Calculated properties

Crystal	Space group	System	Functional	Result	expt.
rutile WO2	P42/mnm	-	PET-MAD-S 1.6 (machine-learned potential)	cell volume per atom 11 Å^3/atom	WO2 (P21/c): volume 11.09 Å³/atom (diffraction)
Cd2Hg2ZnSe5	I-4m2, No. 119	uniaxially strained by +2% along [001]	N12	calculated energy gap 0.0 eV	-